In the lab, undoped Ca3SiO (Imma) shows a band gap of 0.87 eV (powder, diffuse reflectance). Calculations on a Sc substitutional on Ca (11-fold site) in Ca₃SiO [Imma, No. 74] (16.7% Sc substitution) with HSE06 hybrid DFT yield a calculated width of the largest electronic gap close to EF of 0.257 eV and a calculated HOMO-LUMO energy gap ΔEHL of 0.000 eV.

With DD-RSH-CAM, we obtain for NbVO5 [Pnma] a calculated width of the largest electronic gap close to EF of 4.388 eV and a calculated HOMO-LUMO energy gap ΔEHL of 4.388 eV.